Calculated properties

DFT-PBEsol run on intermetallic Mn2NiCuBi2 [P-4m2, #115] finished: volume = 18.7 Å3/atom
PET-MAD-S 1.6+D3(BJ) (machine-learned potential) run on InGaTe2, sheet, two layers, parallel, Te over Ga finished: interlayer binding energy of the bilayer = 0.266 J m⁻²
DFT-PBEsol run on intermetallic Co2Pt3Ni3 [Pmmm, #47] finished: density of states within about 0.4 eV of the Fermi energy = 1.367 states/eV per atom, spin polarization around the Fermi energy = -54.71 %, maximum local spin moment = 1.821 Bohr magnetons
PBE+SOC run on Zr2MoWGe4Si4 [Pmm2, #25], 1 + 1 superlattice finished: density of states within about 0.4 eV of the Fermi energy = 0.388 states/eV per atom
DFT-PBEsol run on sodium magnesium antimonide NaMgSb [P4/nmm, #129] finished: volume = 27.0 Å3/atom [lab value: volume 27.57 Å³/atom (diffraction)]
DFT-PBE run on LiSbSe2 [Pmmn, #59] finished: conduction-band effective mass = 0.05 mₑ
r²SCAN+rVV10 run on HfTiSiGe [Pmmm, #47], 1 + 1 superlattice finished: ΔE_f = -0.48 eV/atom
PBE+D3(BJ) run on tin sulfide SnS2, two-dimensional crystal, two layers, parallel, S over S finished: EA = 5.30 eV
PET-MAD-S 1.6 (machine-learned potential) run on Hf3ZrSiCN2 [Pm, #6], 1 + 1 superlattice finished: Debye characteristic temperature from elastic data = 455.2 K
WC run on platinum nickel silicide PtNiSi [F-43m, #216] finished: ΔE_f = -0.57 eV/atom
r²SCAN+D3(BJ) run on bismuth telluride Bi2Te3, two-dimensional crystal, two layers, parallel, Te over Bi finished: EA = 4.23 eV
DFT-PBE run on CoNi3Si8 [C2/m] finished: density of states within about 0.4 eV of the Fermi energy = 0.184 states/eV per atom
SCAN run on zirconium sulfide ZrS2, two-dimensional crystal, two layers, parallel, S over a deeper S finished: valence band maximum below the vacuum level = 6.74 eV
DFT-PBEsol run on LiScSeS [P-6m2, #187], 3 + 3 superlattice finished: volume = 21.9 Å3/atom
DFT-PBEsol run on MgSiS3 [Cc, #9] finished: volume = 22.2 Å3/atom
DFT-PBEsol run on Ti2AlC MAX phase [P63/mmc, #194] finished: ΔE_f = -0.76 eV/atom
DFT (LDA) run on platinum oxide PtO2, two-dimensional crystal, two layers, parallel, O over a deeper O finished: valence band maximum below the vacuum level = 6.96 eV
PBE+D3(BJ) run on ScSbSeTe2, two-dimensional crystal, two layers, turned 180°, Se over a deeper Te (remark: doubtful) finished: valence band maximum below the vacuum level = 5.62 eV
MACE-MPA-0 (machine-learned potential) run on intermetallic Ti2TaNbMo4 [P21/m, #11], 2 + 2 superlattice finished: volume = 16.4 Å3/atom
MACE-MPA-0+D3(BJ) (machine-learned potential) run on WSSe, two-dimensional crystal, two layers, parallel, S over W finished: interlayer binding energy of the bilayer = 0.536 J m⁻²
DFT-PBE run on K2CdPbPSb [Pm, #6], 1 + 1 superlattice finished: mean bond length at the Pb site for 3-fold coordination = 2.930 angstrom, mean bond length at the Cd site for 3-fold coordination = 2.714 angstrom
AM05 run on PdPtAu2 [P-6m2], 1 + 1 superlattice finished: density of states within about 0.4 eV of the Fermi energy = 0.614 states/eV per atom
RPBE run on intermetallic Hf3Ta3Ti2 [Pmmm, #47], 1 + 1 superlattice finished: density of states within about 0.4 eV of the Fermi energy = 1.686 states/eV per atom, spin polarization around the Fermi energy = 2.78 %, maximum local spin moment = 0.551 Bohr magnetons
PBE+D3(BJ) run on TlGaSeTe, two-dimensional crystal (remark: doubtful) finished: electron work function = 4.58 eV
DFT-PBE run on MgCd3S4 [P-43m] finished: hole conductivity effective mass (directional harmonic mean) = 0.413 mₑ
DFT-PBEsol run on titanium aluminum gallium carbide Ti4AlGaC2 [P-6m2, #187], 1 + 1 superlattice finished: density of states within about 0.4 eV of the Fermi energy = 0.385 states/eV per atom
DFT-PBEsol run on indium gallium antimonide InGaSb2 [P3m1, #156], 3 + 3 superlattice finished: volume = 31.6 Å3/atom
DFT-PBEsol run on TaSb2 [C2/m] finished: mean bond length at the Ta site for 9-fold coordination = 2.913 angstrom
DFT (LDA) run on Cr2Se2Te, two-dimensional crystal, two layers, turned 180°, Te over Cr finished: computed bandgap = 0.00 eV
HSE06@PBE run on InGaSSe, two-dimensional crystal, two layers, parallel, Se over Ga (remark: doubtful) finished: valence band maximum below the vacuum level = 6.35 eV
DFT-PBEsol run on Ti2Zr2SiGe [C2/m, #12], 2 + 2 superlattice finished: volume = 17.6 Å3/atom
DFT (LDA) run on Pb2CSn [P-4m2, #115] finished: density of states within about 0.4 eV of the Fermi energy = 0.497 states/eV per atom, frequency of the highest optical mode at Γ in the computed cell = 474.0 1/cm